DFT results

| formula | symmetry | system | functional | result | lab value |
|---|---|---|---|---|---|
| alpha-TeO2 | - | geometry optimized with r2SCAN | G₀W₀@HSE06 | computed smallest direct band-gap energy E_g,dir 5.04 eV | smallest direct gap = 3.79 eV (alpha-TeO2 (paratellurite), powder, diffuse reflectance spectroscopy) |
| grossular garnet Ca3Al2Si3O12 | - | - | DFT (r2SCAN) | K_0 172 GPa | bulk modulus = 167 GPa (isothermal) |
| Pb2Nb2O3(SeO3)4 | C2/c | - | HSEsol | cell parameter a 26.463 Å; b lattice parameter 7.001 Å; cell parameter along the c axis 7.620 Å; beta 94.34 degrees | - |
| rutile SnO2 | P42/mnm | on the r2SCAN structure | AFQMC | cohesive energy per atom 4.89 eV per atom | cohesive energy = 1381.1 kJ/mol (enthalpy of atomisation at 298.15 K) |